Within r2SCAN, Y2RuNiZn intermetallic [Imm2] (-2% biaxial strain in the (001) plane) is found to have a longest distance from Zn to its first shell of neighbours of 2.599 Å and a strain normal to the (001) plane of 1.936 %.

Be2Se3TeZn2 [Pm] (+2% biaxial strain in the (100) plane, other dimensions held) was studied in r2SCAN, where its lowest optical phonon at the zone centre (negative if imaginary) equals 57.12 cm⁻¹, its mean electronic relative permittivity equals 6.312 and its long-wavelength refractive index (mean over directions) equals 2.512.

C5MoSi3Ti [P3m1] was studied in LDA, where its density of states within about 0.2 eV of the Fermi level equals 0.322 states/eV per atom.

Ge3Si2Sn3 [P3m1] was studied in r2SCAN, where its lattice constant a equals 4.203 Å, its lattice constant c equals 13.84 Å, its density equals 4.944 g/cm³ and its mean distance to the nearest neighbour equals 2.537 Å.

rhombohedral barium titanate (+0.8% biaxial strain in the (11-20) plane) was studied in r2SCAN, where its volume equals 13 Å³/atom. In experiments on unstrained BaTiO3 (R3m), the volume is 12.85 Å³/atom (diffraction).

Na2In2SiGe3O12 [P1] was studied in PBEsol, where its formation energy equals -1.9 eV/atom.

Within SCAN0, Al2As2InN [P3m1] (+3% biaxial strain in the (0001) plane) is found to have a calculated smallest direct gap of 1.028 eV, an energy relative to the unstrained cell of 19.78 meV/atom and a mean in-plane stress, positive in tension of 5.534 GPa.

Au2Cu2In2PdPt [C222] was studied in PBEsol, where its formation energy equals -0.2 eV/atom.

AgAl2IO3 [Cm] was studied in optB88-vdW, where its formation energy equals -2.1 eV/atom.

Within rVV10+U+SOC, C2MgO6Pb [R-3] is found to have a calculated band gap of 3.7 eV.

SSb2Zn [R3m] was studied in r²SCAN+D3(BJ), where its volume equals 27 Å³/atom.

Within GW (G0W0 from r²SCAN), the copper scandium telluride CuScTe2 [R3m] is found to have a calculated smallest direct gap of 1.535 eV.

Ag3ScIn2Te6 [C2] was studied in r2SCAN, where its volume equals 34 Å³/atom.

BGa3Sb4 [P-4m2] was studied in r²SCAN0, where its volume equals 25 Å³/atom.

wurtz-kesterite copper zinc silicon sulfide was studied in r2SCAN, where its volume equals 18 Å³/atom. As measured, Cu2ZnSiS4 (Pmn21) has a volume of 18.26 Å³/atom (296 K, diffraction).

B2 ruthenium aluminide was studied in vdW-DF3-opt2, where its volume equals 13 Å³/atom. Measurements on RuAl (Pm-3m) find a volume of 13.39 Å³/atom (diffraction).

Within GAM, the cesium cobalt phosphide CsCo2P2 [I4/mmm] is found to have a formation energy of -0.3 eV/atom.

CoNi3Ag2 intermetallic [P2/m] was studied in PBEsol, where its density of states within about 0.2 eV of the Fermi level equals 1.168 states/eV per atom, its spin polarisation near the Fermi level equals -69.08 %, its shear modulus (Hill average) equals 60.63 GPa, its Young's modulus (Hill average) equals 163.0 GPa, its largest spin moment on one atom equals 1.796 μB and its Poisson's ratio (Hill average) equals 0.344.

Within r2SCAN, corundum vanadium sesquioxide (-3% biaxial strain in the (10-10) plane, other dimensions held) is found to have a magnetic moment of 0.8 μB/atom.

Within PET-MAD-S 1.6 (machine-learned potential), KTlH2I4 [I422] is found to have a formation energy of -0.7 eV/atom.

Within mBEEF, the lead sulfide Pb6S5 [C2/m] (+1% biaxial strain in the (001) plane) is found to have a density of states within about 0.4 eV of the Fermi level of 0.133 states/eV per atom.

Within r2SCAN, VPt2 [Cmcm] is found to have a volume of 14 Å³/atom. Experiment gives VPt2 (Immm) a volume of 14.39 Å³/atom (diffraction).

rock-salt zirconium nitride (+2.25% shear strain between [001] and [110]) was studied in HSE06, where its calculated band gap equals 0.0 eV. When unstrained ZrN (Fm-3m) is measured, the band gap is 0 eV (a metal, no gap).

Pt2CuAl intermetallic [Pmmm] was studied in GAM, where its formation energy equals -0.6 eV/atom.

Within HSE06, the rubidium scandium chloride RbSc2Cl7 [Cmmm] (+3% biaxial strain in the (001) plane) is found to have a calculated band gap of 3.8 eV.

Ca2Mg3Au intermetallic [R-3m] was studied in HSE06, where its calculated band gap equals 0.0 eV.

Within PBEsol, C2SiTi [P3m1] is found to have a bulk modulus of 180 GPa.

GeHf2O8Ti [Cmm2] (on the lattice of Hf2ZrTiO8) was studied in r²SCAN+D3(BJ)-ATM (remark: without LO-TO splitting), where its highest zone-center phonon equals 740 cm-1.

Al2AsBi3In2 [P3m1] was studied in r2SCAN, where its density equals 6.249 g/cm³, its mean distance to the nearest neighbour equals 2.695 Å, its lattice constant a equals 4.511 Å, its lattice constant c equals 14.86 Å and its mean distance from the Bi site to its 4 nearest neighbours equals 2.809 Å.

Within LDA, SrCaAuSb [F-43m] is found to have an electron effective mass of 0.12 m_e.

Within MACE-MPA-0 (machine-learned potential), RbAgSeTe2 [C2/c] is found to have a volume of 34 Å³/atom.

Within revTPSS, the yttrium chromium silicide YCrSi [P4/nmm] (remark: not the ground state; doubtful) is found to have a density of states within about 0.2 eV of the Fermi level of 1.192 states/eV per atom.